Computed values

Q: What does DFT (r2SCAN) give for MgCd3Te4 in Pmm2?
A: The cell volume per atom is 34.9 Å³ per atom.

Task: estimate the hybrid DFT (HSE06) result for Cs2Rb2TeHI in Imm2.
Answer: cell volume per atom 45.3 Å³ per atom

Task: estimate the optB88-vdW result for Ti2Ir2BiSb in P-4m2.
Answer: cell volume per atom 20.6 Å³ per atom

Q: What does DFT (PBEsol) give for BaPd2Si in R-3m?
A: The cell volume per atom is 21.9 Å³ per atom.

Q: What does HSE12s+SOC give for BaPdZn2 in R-3m?
A: The cell volume per atom is 25.0 Å³ per atom.

Task: estimate the DFT (r2SCAN) result for ZnTe.
Answer: cell volume per atom 28.6 Å³ per atom
Experimentally, it has a volume of 28.22 Å³/atom (diffraction).

Q: What does HSE12 give for HfNbCN in R3m?
A: The cell volume per atom is 11.4 Å³ per atom.

Task: estimate the PET-OMAD-S (machine-learned potential) result for fluorite-type PtAl2 (-2.4% uniaxial strain along [001]).
Answer: cell volume per atom 17.0 Å³ per atom
In the lab, unstrained PtAl2 (Fm-3m) shows a volume of 17.20 Å³/atom (diffraction).

Task: estimate the DFT (LDA) result for ZnGeO3 in R-3c.
Answer: cell volume per atom 10.5 Å³ per atom

Q: What does vdW-DF give for W3Mo in P4/mmm?
A: The cell volume per atom is 16.5 Å³ per atom.

Task: estimate the DFT (PBEsol) result for Hf3TiIr4 in Imm2 (-1% biaxial strain in the (100) plane).
Answer: cell volume per atom 16.3 Å³ per atom

Q: What does DFT (PBEsol) give for α-quartz GeO2 in P3121?
A: The cell volume per atom is 13.6 Å³ per atom.
Experimentally, GeO2 (P3121) has a volume of 13.53 Å³/atom (diffraction).

Q: What does MS-B86bl give for CsRbCaClI3 in Imm2?
A: The cell volume per atom is 49.7 Å³ per atom.

Task: estimate the PET-OMat-S (machine-learned potential) result for In2AlP2As in P-3m1.
Answer: cell volume per atom 20.3 Å³ per atom

Q: What does DFT (PBEsol) give for SrRh2GeAs in Fmm2?
A: The cell volume per atom is 18.6 Å³ per atom.

Q: What does hybrid DFT (HSE06) give for MgZn2As2 in P-3m1?
A: The cell volume per atom is 19.3 Å³ per atom.